Relaxed structures from a DFT study of C on S's site in PbS (Fm-3m)

They can include metastable forms and reference structures, such as a clean host or a free molecule. Learned potentials proposed many of the starting structures, and made any amorphous part.

A periodic cell (CPb64S63, charge -1, atomic moments summing to 0.7 μB), relaxed in r2SCAN+rVV10:
128
Lattice="-11.8838 0 11.8838 0 11.8838 11.8838 -11.8838 11.8838 0" pbc="T T T"
Pb -2.946 2.97 0.028
Pb -8.911 8.93 0.031
Pb -2.951 0.029 2.974
Pb -5.923 2.972 2.975
S -2.958 2.971 2.972
S -5.928 5.949 2.976
Pb -2.953 5.913 2.974
Pb -8.909 5.952 2.974
Pb -11.852 8.93 2.974
S -8.91 8.911 2.974
Pb -5.969 8.929 2.972
S -11.889 11.888 2.975
Pb -5.943 0.001 5.941
Pb -2.954 2.971 5.922
Pb -5.941 5.95 5.942
S -2.966 5.94 5.946
S -11.877 8.914 5.943
Pb -8.911 8.929 5.915
S -5.936 8.923 5.947
S -14.854 11.889 5.942
Pb -11.882 11.869 5.938
S -8.914 11.902 5.936
S -11.84 14.854 5.903
Pb -8.908 2.972 5.961
S -5.91 2.977 5.973
S -8.908 5.949 5.955
Pb -8.91 0.029 8.932
Pb -11.856 2.97 8.938
S -8.912 2.971 8.925
Pb -5.962 2.971 8.929
S -11.878 5.939 8.919
Pb -8.91 5.913 8.931
S -5.938 5.94 8.918
S -14.852 8.913 8.915
Pb -11.869 8.907 8.916
S -8.91 8.913 8.916
Pb -5.953 8.918 8.913
S -2.968 8.913 8.915
S -17.825 11.889 8.914
Pb -14.854 11.893 8.914
S -11.882 11.885 8.913
Pb -8.911 11.913 8.898
S -5.941 11.887 8.912
S -14.852 14.855 8.916
Pb -11.858 14.855 8.901
S -8.908 14.854 8.91
Pb -5.967 14.855 8.89
Pb -14.852 17.817 8.916
S -11.879 17.82 8.917
Pb -8.912 17.796 8.896
Pb -11.881 0.011 11.886
S -11.901 2.968 11.867
S -14.849 5.939 11.889
Pb -11.884 5.925 11.884
S -8.907 5.923 11.894
Pb -5.939 5.956 11.892
S -17.825 8.914 11.89
Pb -14.851 8.908 11.899
S -11.884 8.902 11.884
Pb -8.91 8.898 11.915
S -5.943 8.912 11.888
S -20.793 11.888 11.879
Pb -17.831 11.869 11.885
S -14.855 11.885 11.885
Pb -11.88 11.876 11.888
S -8.912 11.876 11.876
Pb -5.947 11.893 11.891
S -2.967 11.883 11.884
S -11.91 14.849 11.858
S -17.865 14.855 11.928
Pb -14.868 14.855 11.91
Pb -8.913 14.853 11.869
S -5.96 14.855 11.908
S -14.85 17.82 11.888
Pb -11.878 17.825 11.89
S -8.909 17.818 11.89
Pb -5.945 17.816 11.893
Pb -14.852 20.799 11.9
S -11.886 20.798 11.882
Pb -20.771 14.855 12.215
Pb -18.165 14.854 14.829
S -11.873 5.922 14.861
S -14.852 8.913 14.857
Pb -11.852 8.897 14.858
S -8.91 8.914 14.857
Pb -5.97 8.895 14.856
S -17.832 11.903 14.854
Pb -14.871 11.913 14.856
S -11.892 11.876 14.856
Pb -8.912 11.872 14.855
S -5.943 11.891 14.857
Pb -20.796 12.184 14.856
Pb -23.433 14.855 14.882
C -20.795 14.855 14.857
S -14.858 14.854 14.86
Pb -11.899 14.853 14.855
S -8.908 14.854 14.86
Pb -20.796 17.524 14.855
S -17.816 17.821 14.856
Pb -14.871 17.795 14.856
S -11.877 17.818 14.858
S -14.852 20.797 14.858
Pb -20.822 14.854 17.491
Pb -11.875 5.956 17.829
Pb -14.854 8.918 17.814
S -11.879 8.911 17.825
Pb -8.911 8.895 17.798
Pb -17.823 11.902 17.829
S -14.856 11.887 17.826
Pb -11.877 11.893 17.821
S -8.911 11.891 17.825
S -17.804 14.858 17.847
Pb -14.878 14.855 17.801
S -11.859 14.854 17.808
S -20.795 17.821 17.835
Pb -17.825 17.813 17.826
S -14.853 17.827 17.831
Pb -11.875 17.817 17.823
S -17.818 20.796 17.833
Pb -14.854 20.794 17.814
Pb -14.854 11.903 20.797
S -11.883 11.883 20.801
S -14.852 14.855 20.799
S -17.821 17.827 20.798
Pb -14.852 17.808 20.799
Pb -23.752 20.799 20.799
S -20.794 20.797 20.799
Pb -17.837 20.795 20.798

A periodic cell (CPb64S63, charge +3, atomic moments summing to 0.6 μB), relaxed in r2SCAN+rVV10:
128
Lattice="-11.8838 0 11.8838 0 11.8838 11.8838 -11.8838 11.8838 0" pbc="T T T"
S -5.939 5.932 2.926
Pb -5.916 3.021 2.965
S -2.75 2.992 2.974
Pb -0.035 2.992 2.961
Pb -8.885 5.976 2.958
Pb -11.893 8.975 2.963
S -8.895 9.15 2.966
Pb -14.797 11.886 2.968
S -11.881 11.903 2.966
S -5.962 2.945 5.932
S -8.951 5.933 5.912
S -3.01 5.946 5.915
Pb -5.949 5.96 5.889
S -11.878 8.921 5.93
S -5.939 8.886 5.915
S -14.858 11.892 5.933
Pb -8.914 2.975 5.962
Pb -11.876 5.959 5.954
Pb -0.035 5.966 5.963
Pb -8.919 8.938 5.964
Pb -5.92 11.839 5.974
Pb -17.816 11.904 5.968
Pb -11.893 11.882 5.953
S -8.91 11.889 5.951
Pb -8.922 14.846 5.988
Pb -14.838 14.86 5.975
S -11.885 14.867 5.951
S -8.918 14.864 8.705
S -5.942 5.948 8.819
Pb -14.85 5.965 8.9
S -11.89 5.956 8.902
Pb -8.956 5.984 8.901
Pb -2.941 5.965 8.895
Pb -17.814 8.929 8.901
S -14.862 8.923 8.894
Pb -11.898 8.934 8.907
S -8.916 8.924 8.911
S -2.972 8.925 8.9
Pb -5.927 8.955 8.902
S -17.828 11.89 8.915
Pb -14.847 11.884 8.914
S -11.885 11.9 8.906
Pb -8.926 11.866 8.911
S -5.944 11.887 8.918
Pb -17.8 14.825 8.916
Pb -5.915 14.831 8.941
S -14.863 14.868 8.923
Pb -11.919 14.859 8.908
S -11.892 17.84 8.908
S -8.919 2.983 9.127
Pb -5.974 5.945 11.595
S -17.819 8.954 11.848
Pb -14.837 2.982 11.857
S -11.905 2.998 11.866
Pb -8.915 2.993 11.856
Pb -17.808 5.957 11.866
S -14.832 5.965 11.855
Pb -11.892 5.975 11.864
S -8.863 5.957 11.871
Pb -20.793 8.947 11.853
Pb -14.841 8.941 11.856
S -11.873 8.933 11.877
Pb -8.896 8.918 11.859
Pb -2.971 8.919 11.874
S -5.935 8.952 11.853
S -20.789 11.891 11.863
Pb -17.812 11.889 11.874
S -14.86 11.911 11.88
Pb -11.887 11.899 11.874
S -8.911 11.92 11.897
Pb -5.937 11.904 11.856
S -2.968 11.907 11.88
S -17.839 14.943 11.924
Pb -14.889 14.891 11.874
S -11.87 14.877 11.909
Pb -8.928 14.873 11.873
S -5.97 14.893 11.919
S -14.829 17.849 11.852
Pb -11.876 17.848 11.851
S -8.884 17.822 11.891
S -11.876 20.821 11.874
S -17.508 18.215 14.464
Pb -14.834 5.998 14.838
Pb -17.786 8.937 14.844
S -14.821 8.943 14.84
Pb -11.904 8.936 14.848
S -11.859 11.931 14.85
Pb -11.877 14.852 14.849
S -11.782 17.837 14.841
S -14.827 20.819 14.84
S -11.922 5.969 14.861
Pb -8.985 5.997 14.942
S -8.855 8.732 14.866
Pb -5.921 9.2 14.863
S -17.798 11.808 14.873
Pb -20.775 11.866 14.855
Pb -14.854 11.875 14.852
Pb -8.933 11.907 14.858
S -5.953 12.015 14.854
S -15.117 14.91 14.88
S -8.918 14.886 14.857
Pb -14.623 17.845 14.852
Pb -17.845 14.775 14.987
C -18.325 17.209 15.463
S -17.831 20.712 17.747
Pb -14.839 8.922 17.832
S -11.878 8.927 17.811
S -14.851 11.889 17.818
Pb -11.879 11.891 17.832
S -8.906 11.922 17.801
S -11.855 14.871 17.797
S -14.933 17.821 17.768
Pb -14.862 20.792 17.81
S -17.811 14.802 17.899
Pb -14.848 14.85 17.861
Pb -17.859 17.752 17.886
S -20.856 17.854 17.86
Pb -20.794 20.803 17.857
Pb -11.896 8.936 20.795
Pb -14.84 11.879 20.803
S -11.884 11.902 20.792
S -14.86 14.868 20.806
Pb -11.913 14.861 20.807
S -17.844 17.82 20.76
Pb -20.823 17.868 20.806
S -20.797 20.809 20.799
Pb -20.805 23.754 20.811
Pb -11.892 11.887 23.75

A periodic cell (CPb64S63, charge -2), relaxed in r2SCAN+rVV10:
128
Lattice="-11.8838 0 11.8838 0 11.8838 11.8838 -11.8838 11.8838 0" pbc="T T T"
Pb -2.942 2.972 0.033
Pb -8.907 8.936 0.034
Pb -2.949 0.036 2.971
Pb -5.935 2.972 2.964
S -2.992 2.972 2.97
Pb -8.912 5.948 2.971
Pb -2.948 5.908 2.971
S -5.933 5.951 2.965
Pb -11.85 8.936 2.977
S -8.912 8.891 2.972
Pb -5.974 8.937 2.966
S -11.885 11.884 2.979
Pb -8.919 2.972 5.949
S -5.941 2.972 5.942
Pb -2.954 2.972 5.909
Pb -5.954 5.935 5.93
S -2.975 5.946 5.945
Pb -8.918 8.937 5.91
S -5.944 8.916 5.939
S -14.858 11.883 5.945
Pb -11.881 11.893 5.94
S -8.92 11.883 5.944
Pb -11.881 17.82 5.94
S -8.919 5.951 5.95
S -11.891 8.917 5.951
S -11.892 14.857 5.951
Pb -8.913 0.036 8.935
Pb -11.851 2.972 8.942
S -8.913 2.972 8.89
Pb -5.975 2.972 8.93
S -11.886 5.946 8.922
Pb -8.913 5.909 8.936
S -5.939 5.945 8.909
S -14.854 8.914 8.914
Pb -11.868 8.914 8.919
S -8.912 8.914 8.914
Pb -5.957 8.914 8.909
S -2.97 8.914 8.914
S -17.823 11.882 8.909
Pb -14.855 11.9 8.913
S -11.885 11.883 8.918
Pb -8.912 11.919 8.89
S -5.939 11.882 8.904
S -14.854 14.856 8.914
Pb -11.85 14.856 8.897
S -8.911 14.856 8.937
Pb -5.975 14.855 8.883
Pb -14.855 17.81 8.913
S -11.886 17.83 8.918
Pb -8.912 17.791 8.89
S -11.875 2.972 11.892
S -14.845 5.945 11.882
Pb -11.871 5.937 11.897
S -8.905 5.944 11.883
S -17.817 8.916 11.876
Pb -14.849 8.914 11.9
S -11.88 8.912 11.888
Pb -8.907 8.891 11.917
S -5.933 8.911 11.876
Pb -23.755 11.891 11.896
S -20.789 11.883 11.883
Pb -17.828 11.893 11.887
S -14.85 11.882 11.882
Pb -11.871 11.894 11.897
S -8.906 11.877 11.877
Pb -5.944 11.892 11.887
S -2.962 11.882 11.882
S -17.816 14.856 11.875
Pb -14.871 14.855 11.918
S -11.882 14.856 11.885
Pb -8.905 14.855 11.877
S -5.924 14.856 11.867
Pb -17.828 17.818 11.887
S -14.85 17.829 11.882
Pb -11.871 17.818 11.897
S -8.906 17.834 11.877
Pb -5.944 17.82 11.886
Pb -14.849 20.797 11.9
S -11.88 20.8 11.888
Pb -20.792 14.855 12.238
Pb -5.975 8.89 14.85
S -17.823 11.883 14.848
S -5.933 11.877 14.849
Pb -18.184 14.856 14.849
S -17.823 17.829 14.848
S -11.884 5.945 14.863
S -14.853 8.914 14.855
Pb -11.85 8.891 14.861
S -8.912 8.936 14.855
Pb -14.878 11.92 14.855
S -11.891 11.877 14.862
Pb -8.912 11.88 14.855
Pb -20.798 12.239 14.855
Pb -23.414 14.855 14.86
C -20.796 14.855 14.855
S -14.829 14.856 14.856
Pb -11.89 14.856 14.863
S -8.91 14.856 14.855
Pb -20.797 17.471 14.855
Pb -14.877 17.791 14.855
S -11.891 17.835 14.862
S -14.854 20.798 14.856
Pb -20.803 14.856 17.47
Pb -14.859 8.914 17.81
S -11.891 8.913 17.835
Pb -8.917 8.891 17.793
Pb -17.839 11.892 17.813
S -14.863 11.883 17.829
Pb -11.881 11.893 17.823
S -8.918 11.877 17.834
Pb -5.954 11.893 17.814
S -17.833 14.856 17.818
Pb -14.884 14.856 17.792
S -11.9 14.857 17.844
S -20.804 17.829 17.828
Pb -17.838 17.82 17.813
S -14.864 17.829 17.828
Pb -11.881 17.821 17.824
S -17.828 20.795 17.823
Pb -14.859 20.798 17.81
Pb -14.855 11.901 20.797
S -11.886 11.883 20.806
S -14.854 14.856 20.797
S -17.823 17.829 20.788
Pb -14.855 17.81 20.797
Pb -23.751 20.798 20.802
S -20.796 20.798 20.798
Pb -17.841 20.797 20.792

A periodic cell (CPb64S63), relaxed in r2SCAN+rVV10:
128
Lattice="-11.8838 0 11.8838 0 11.8838 11.8838 -11.8838 11.8838 0" pbc="T T T"
Pb -11.877 11.873 0.015
S -5.982 5.97 2.947
Pb -5.914 2.999 2.982
S -2.809 3.014 2.99
Pb -8.852 5.935 2.989
Pb -11.883 8.937 2.988
S -8.906 9.108 2.993
Pb -8.885 11.844 2.986
Pb -14.825 11.876 2.986
S -11.883 11.9 2.993
Pb -5.931 5.932 5.916
S -2.959 5.936 5.928
Pb -0.025 5.936 5.943
S -5.932 8.91 5.923
Pb -2.963 8.905 5.946
Pb -8.888 2.944 5.957
S -5.934 2.964 6.005
Pb -11.885 5.933 5.974
S -11.884 8.911 5.96
Pb -8.912 8.896 5.996
Pb -5.932 11.845 5.964
S -14.841 11.875 5.957
Pb -11.892 11.853 5.966
S -8.905 11.858 5.992
Pb -14.848 14.843 5.972
S -11.87 14.845 5.971
S -8.889 5.909 6.069
Pb -8.94 14.815 6.054
S -5.926 5.943 8.776
S -8.903 14.819 8.823
Pb -11.892 2.967 8.939
S -11.877 5.934 8.941
Pb -8.913 5.938 8.914
S -14.853 8.908 8.906
Pb -11.882 8.892 8.932
S -8.907 8.893 8.932
Pb -5.931 8.912 8.905
S -2.956 8.922 8.911
S -17.816 11.874 8.936
Pb -14.847 11.857 8.925
S -11.874 11.877 8.938
S -5.933 11.871 8.936
Pb -2.961 11.868 8.927
Pb -17.784 14.836 8.907
S -14.838 14.849 8.936
Pb -11.896 14.845 8.943
Pb -14.836 17.832 8.91
S -11.889 17.817 8.937
Pb -8.902 17.824 8.942
Pb -11.877 20.782 8.925
S -8.9 2.959 9.042
Pb -8.903 11.823 8.951
Pb -5.952 5.928 11.714
S -14.825 5.954 11.85
Pb -20.759 14.812 11.846
S -14.82 17.842 11.849
Pb -14.83 2.976 11.892
S -11.871 2.972 11.905
Pb -17.809 5.944 11.873
Pb -11.877 5.941 11.921
Pb -20.781 8.903 11.879
S -17.804 8.936 11.859
Pb -14.839 8.909 11.881
S -11.86 8.912 11.903
S -5.924 8.946 11.853
S -20.778 11.852 11.906
Pb -17.802 11.868 11.892
S -14.837 11.901 11.901
Pb -11.868 11.87 11.903
S -8.898 11.873 11.929
Pb -5.927 11.884 11.883
S -2.949 11.898 11.893
Pb -14.834 14.876 11.898
S -11.863 14.853 11.907
Pb -11.863 17.828 11.89
Pb -14.854 20.787 11.893
S -11.866 20.803 11.897
Pb -8.889 8.848 11.978
Pb -8.887 14.84 11.953
S -17.835 14.883 11.959
S -5.936 14.863 11.959
S -8.896 17.805 12.01
S -8.863 5.892 12.107
S -17.501 18.039 14.482
Pb -20.842 16.946 14.832
S -14.83 20.855 14.849
Pb -11.892 3.007 14.877
Pb -14.851 5.958 14.855
S -12.034 5.987 14.869
Pb -17.784 8.917 14.852
Pb -11.846 8.871 14.871
S -8.883 8.897 14.873
S -14.836 8.965 14.851
Pb -5.967 9.035 14.854
Pb -8.91 11.788 14.876
S -17.86 11.871 14.881
Pb -14.822 11.863 14.872
S -11.886 11.9 14.879
S -5.936 11.952 14.871
Pb -11.841 14.841 14.885
Pb -17.66 14.857 14.891
S -14.729 14.921 14.886
S -8.807 14.91 14.883
Pb -14.645 17.85 14.889
S -11.778 17.84 14.881
C -18.695 17.13 15.338
Pb -18.035 17.656 17.634
S -11.877 8.907 17.84
S -14.837 11.876 17.835
Pb -11.875 11.864 17.849
S -14.81 17.8 17.79
Pb -20.789 20.723 17.804
Pb -14.891 20.748 17.812
S -17.841 20.806 17.779
Pb -17.819 23.731 17.847
S -8.903 11.865 17.855
S -17.803 14.786 17.937
S -11.85 14.844 17.854
Pb -14.825 14.855 17.871
S -20.868 17.784 18.013
S -11.872 11.877 20.82
Pb -17.795 14.861 20.817
S -14.835 14.858 20.823
S -17.846 17.799 20.846
Pb -14.891 17.824 20.777
Pb -17.822 20.739 20.766
S -20.785 20.789 20.813
Pb -20.783 23.708 20.8

A periodic cell (CPb64S63, charge +2), relaxed in r2SCAN+rVV10:
128
Lattice="-11.8838 0 11.8838 0 11.8838 11.8838 -11.8838 11.8838 0" pbc="T T T"
Pb -5.929 5.954 0.041
Pb -11.873 11.89 0.023
Pb -5.908 3.005 3.002
S -2.732 2.956 2.99
S -6.005 5.899 2.995
Pb -8.888 5.98 3.003
Pb -2.975 5.959 2.998
Pb -11.911 8.944 2.997
Pb -5.924 8.923 3.001
S -8.901 9.164 2.993
S -11.907 11.841 2.995
Pb -14.81 11.853 2.996
Pb -8.915 11.871 2.999
Pb -11.91 14.848 2.994
S -8.912 5.955 5.95
Pb -8.874 3.013 5.96
S -5.939 2.979 5.96
S -2.993 5.942 5.959
Pb -11.869 5.955 5.984
Pb -5.931 5.955 5.964
Pb -14.837 8.922 5.962
S -11.878 8.919 5.971
Pb -8.908 8.95 5.99
S -5.934 8.898 5.972
Pb -2.948 8.928 5.985
Pb -17.806 11.9 5.991
S -14.845 11.886 5.967
Pb -11.872 11.891 5.97
S -8.896 11.887 5.968
Pb -5.924 11.865 5.993
Pb -14.813 14.849 5.987
S -11.89 14.869 5.97
Pb -11.901 17.839 5.99
S -8.885 14.886 8.736
Pb -11.881 2.974 8.949
Pb -14.82 5.956 8.941
S -11.887 5.951 8.935
S -14.842 8.918 8.934
Pb -11.882 8.937 8.94
S -8.897 8.944 8.937
S -2.958 8.917 8.937
Pb -17.804 8.95 8.943
Pb -5.92 8.954 8.944
S -17.816 11.885 8.943
Pb -14.826 11.881 8.937
S -11.874 11.892 8.934
Pb -8.908 11.893 8.926
S -5.932 11.884 8.937
Pb -2.941 11.883 8.942
S -14.824 14.864 8.933
Pb -11.876 14.854 8.921
Pb -14.811 17.84 8.939
S -11.888 17.833 8.931
Pb -11.88 20.822 8.941
S -5.949 5.936 9.008
Pb -8.93 5.994 8.954
Pb -20.79 11.889 8.954
Pb -17.774 14.835 8.959
S -8.883 3.001 9.118
Pb -5.931 5.957 11.788
Pb -14.818 2.969 11.887
S -11.882 2.987 11.897
S -14.872 5.943 11.9
Pb -11.915 5.958 11.882
S -8.919 5.96 11.889
S -17.818 8.899 11.914
Pb -14.834 8.926 11.891
S -11.878 8.924 11.911
S -5.937 8.919 11.909
Pb -20.794 8.954 11.886
Pb -8.906 8.984 11.903
S -20.78 11.887 11.897
Pb -17.811 11.867 11.894
S -14.843 11.884 11.909
Pb -11.865 11.901 11.895
S -8.897 11.931 11.893
Pb -5.922 11.905 11.894
S -2.96 11.885 11.907
Pb -20.744 14.909 11.891
S -17.807 14.854 11.896
Pb -14.791 14.855 11.903
S -11.84 14.868 11.893
Pb -8.873 14.9 11.921
S -5.934 14.863 11.924
S -14.852 17.823 11.89
Pb -11.867 17.841 11.894
S -8.904 17.835 11.912
Pb -14.834 20.809 11.914
S -11.877 20.805 11.906
S -12.032 5.864 14.872
Pb -9.192 6.186 14.873
S -14.826 8.926 14.878
Pb -11.899 8.977 14.879
Pb -5.984 9.019 14.881
S -8.873 9.213 14.877
S -17.881 11.75 14.882
S -11.906 11.846 14.88
S -5.949 11.806 14.882
Pb -14.793 11.867 14.88
Pb -8.905 11.961 14.882
Pb -17.619 14.602 14.889
S -14.576 14.866 14.871
Pb -11.817 14.861 14.88
S -8.727 15.046 14.872
C -19.394 16.299 14.881
S -18.192 17.482 14.875
Pb -14.754 17.78 14.879
S -11.973 17.805 14.874
S -14.824 20.813 14.879
S -11.877 8.924 17.849
S -14.842 11.885 17.847
S -14.854 17.822 17.845
Pb -8.903 8.976 17.855
Pb -11.865 11.902 17.867
S -8.897 11.931 17.857
Pb -20.743 14.904 17.852
S -17.811 14.853 17.866
Pb -14.79 14.857 17.858
S -11.847 14.868 17.859
S -20.803 17.85 17.85
S -17.823 20.803 17.858
Pb -17.812 17.841 17.971
S -17.838 17.823 20.746
S -11.872 11.893 20.824
Pb -17.777 14.84 20.813
S -14.826 14.862 20.81
Pb -20.813 17.874 20.804
S -20.78 20.828 20.815

A periodic cell (CPb64S63, charge +1, atomic moments summing to 0.6 μB), relaxed in r2SCAN+rVV10:
128
Lattice="-11.8838 0 11.8838 0 11.8838 11.8838 -11.8838 11.8838 0" pbc="T T T"
Pb -0.006 0.014 0.016
Pb -5.928 3.023 2.986
S -2.809 3.04 3.001
Pb -0.024 3.012 3
Pb -8.864 5.962 2.979
S -5.968 6 2.954
Pb -11.891 8.976 2.989
S -8.906 9.137 2.993
Pb -14.829 11.904 2.989
S -11.879 11.927 2.996
Pb -8.9 11.865 2.994
Pb -5.938 5.966 5.924
S -2.994 5.962 5.942
S -5.943 8.924 5.937
Pb -8.905 2.967 5.962
S -5.937 2.973 5.988
S -8.926 5.938 6.034
Pb -11.889 5.96 5.99
Pb -0.044 5.968 5.967
S -11.891 8.932 5.965
Pb -8.924 8.933 6.002
Pb -17.825 11.89 5.976
S -14.857 11.907 5.964
Pb -11.897 11.886 5.976
S -8.912 11.881 5.991
Pb -5.933 11.869 5.979
Pb -14.854 14.869 5.981
S -11.878 14.874 5.975
Pb -8.948 14.839 6.051
S -5.948 5.96 8.809
S -8.908 14.854 8.822
Pb -11.903 2.988 8.947
Pb -14.881 5.972 8.909
S -11.887 5.964 8.946
Pb -8.938 5.972 8.919
Pb -2.959 5.977 8.922
S -14.862 8.937 8.919
Pb -11.891 8.93 8.941
S -8.917 8.923 8.937
S -2.971 8.946 8.922
Pb -0.006 8.934 8.932
Pb -5.94 8.951 8.917
S -17.826 11.903 8.937
Pb -14.852 11.888 8.936
S -11.883 11.909 8.941
S -5.943 11.903 8.938
Pb -2.963 11.892 8.938
Pb -17.793 14.852 8.921
S -14.851 14.88 8.944
Pb -11.905 14.867 8.947
S -11.895 17.846 8.942
Pb -8.929 17.848 8.943
Pb -8.918 11.854 8.959
S -8.91 2.99 9.073
Pb -5.967 5.959 11.676
Pb -14.839 2.998 11.893
S -11.887 3.005 11.903
Pb -8.904 2.969 11.85
Pb -17.818 5.973 11.882
S -14.826 5.98 11.87
Pb -11.883 5.973 11.921
Pb -20.792 8.941 11.877
Pb -14.842 8.945 11.887
S -11.874 8.94 11.91
Pb -2.98 8.932 11.901
S -17.816 8.968 11.873
S -5.941 8.978 11.868
S -20.785 11.882 11.908
Pb -17.81 11.902 11.896
S -14.849 11.928 11.908
Pb -11.879 11.901 11.906
S -8.907 11.902 11.933
Pb -5.937 11.915 11.885
S -2.961 11.925 11.902
S -17.838 14.93 11.946
Pb -14.85 14.905 11.898
S -11.873 14.884 11.914
Pb -8.9 14.865 11.933
S -5.946 14.904 11.941
S -14.833 17.865 11.872
Pb -11.879 17.856 11.886
S -11.878 20.832 11.906
Pb -8.902 8.879 11.968
S -8.895 17.833 11.961
S -8.856 5.929 12.083
S -17.487 18.117 14.494
Pb -14.845 5.988 14.861
S -11.991 6.01 14.886
Pb -17.785 8.95 14.861
Pb -11.851 8.901 14.875
S -8.885 8.902 14.877
S -14.845 8.981 14.862
Pb -5.987 9.103 14.857
Pb -8.926 11.817 14.877
S -17.845 11.909 14.889
Pb -14.824 11.88 14.875
S -11.876 11.932 14.88
S -5.938 12.001 14.873
Pb -17.662 14.857 14.936
S -14.829 14.935 14.902
Pb -11.856 14.861 14.887
S -8.846 14.937 14.889
Pb -20.88 17.18 14.939
Pb -14.621 17.879 14.893
S -11.774 17.861 14.886
S -14.843 20.87 14.862
C -18.66 17.308 15.387
Pb -14.853 8.935 17.842
S -11.887 8.934 17.848
S -14.849 11.904 17.842
S -8.908 11.888 17.85
Pb -17.983 17.74 17.786
S -14.894 17.835 17.792
Pb -20.805 20.758 17.807
S -17.843 20.782 17.784
Pb -14.89 20.792 17.825
Pb -11.878 11.892 17.856
S -17.794 14.821 17.906
Pb -14.831 14.875 17.883
S -11.852 14.874 17.851
S -20.879 17.801 17.934
S -11.88 11.909 20.823
Pb -17.802 14.874 20.832
S -14.848 14.886 20.835
S -17.853 17.829 20.822
S -20.797 20.813 20.817
Pb -17.829 20.791 20.782
Pb -20.797 23.738 20.808

A periodic cell (CPb64S63), relaxed in r2SCAN+rVV10:
128
Lattice="-11.8838 0 11.8838 0 11.8838 11.8838 -11.8838 11.8838 0" pbc="T T T"
S -2.779 2.953 2.973
Pb -0.078 2.97 2.971
S -6.043 5.869 2.966
Pb -3.022 5.942 2.971
Pb -5.947 8.874 2.969
S -8.922 9.108 2.968
S -11.922 11.845 2.971
Pb -8.911 11.818 2.966
S -5.981 2.968 5.94
S -8.917 5.91 5.934
S -2.984 5.936 5.947
Pb -14.841 8.922 5.946
S -11.905 8.92 5.945
S -5.951 8.905 5.945
S -8.893 11.809 5.921
S -14.844 11.866 5.942
Pb -11.84 11.931 5.941
S -11.963 14.871 5.932
Pb -8.898 2.991 6.027
Pb -11.876 5.95 5.963
Pb -5.973 5.92 5.976
Pb -0.049 5.919 5.968
Pb -2.969 8.913 5.968
Pb -8.922 8.951 5.972
Pb -5.971 11.845 5.963
Pb -17.823 11.896 5.967
Pb -14.816 14.845 5.974
Pb -8.915 11.943 8.84
Pb -11.827 14.854 8.845
S -8.891 2.992 8.926
Pb -5.986 2.964 8.936
S -11.9 5.943 8.923
Pb -8.921 5.904 8.935
S -5.951 5.938 8.931
S -14.862 8.907 8.909
Pb -11.879 8.928 8.914
S -8.919 8.934 8.92
Pb -5.958 8.909 8.919
S -2.978 8.906 8.913
S -17.827 11.872 8.918
Pb -14.844 11.888 8.911
S -11.887 11.884 8.904
S -5.942 11.872 8.904
S -14.833 14.849 8.922
Pb -5.985 14.848 8.88
S -8.894 14.877 8.891
Pb -14.864 17.812 8.919
S -11.902 17.827 8.911
Pb -8.923 17.784 8.878
Pb -8.916 0.059 8.977
Pb -11.83 2.968 8.976
Pb -8.897 14.872 11.79
Pb -5.975 17.798 11.844
Pb -11.843 0.046 11.883
S -11.957 2.988 11.906
S -14.869 5.935 11.877
Pb -11.937 5.92 11.857
S -8.9 5.929 11.866
Pb -5.942 5.955 11.882
S -17.836 8.898 11.878
Pb -14.854 8.912 11.855
S -11.9 8.913 11.892
S -5.962 8.925 11.892
Pb -2.962 8.921 11.877
Pb -8.914 8.985 11.865
S -20.779 11.807 11.898
Pb -17.855 11.841 11.856
S -14.853 11.868 11.886
Pb -11.885 11.888 11.852
S -8.909 11.863 11.864
Pb -5.939 11.896 11.854
S -2.962 11.862 11.88
S -5.976 14.848 11.881
S -17.832 14.867 11.867
Pb -14.78 14.852 11.866
S -11.901 14.855 11.866
S -14.841 17.807 11.89
Pb -11.876 17.833 11.863
S -8.917 17.791 11.874
S -11.906 20.802 11.883
Pb -20.501 15.146 12.646
Pb -9.203 6.154 14.843
Pb -17.633 14.574 14.848
C -19.685 15.976 14.847
S -18.373 17.301 14.847
S -12.086 5.89 14.858
S -14.848 8.92 14.853
Pb -11.926 8.953 14.855
Pb -6.012 8.966 14.852
S -8.9 9.168 14.852
S -17.881 11.701 14.852
S -5.966 11.736 14.852
Pb -14.811 11.849 14.852
S -11.919 11.848 14.856
Pb -8.921 11.94 14.851
S -14.6 14.859 14.856
Pb -11.824 14.851 14.853
Pb -5.981 14.882 14.853
S -8.765 14.986 14.852
Pb -14.81 17.763 14.854
S -12.049 17.807 14.856
Pb -8.895 17.782 14.85
S -14.854 20.799 14.853
Pb -11.937 20.809 14.855
Pb -14.835 23.722 14.853
Pb -20.503 15.145 17.043
S -11.9 8.914 17.821
Pb -8.912 8.988 17.834
S -14.851 11.871 17.817
S -8.907 11.868 17.842
S -17.841 14.874 17.832
Pb -14.778 14.851 17.839
S -20.783 17.815 17.82
Pb -17.826 17.836 17.818
S -14.844 17.808 17.817
S -17.844 20.812 17.816
Pb -11.883 11.891 17.858
S -11.908 14.856 17.852
Pb -11.879 8.925 20.797
Pb -14.844 11.89 20.794
S -11.886 11.882 20.808
S -14.837 14.85 20.783
S -17.835 17.823 20.769
Pb -14.861 17.81 20.788
S -20.802 20.818 20.785
Pb -17.842 20.793 20.785
Pb -14.82 14.843 23.733
Pb -20.81 20.832 23.728
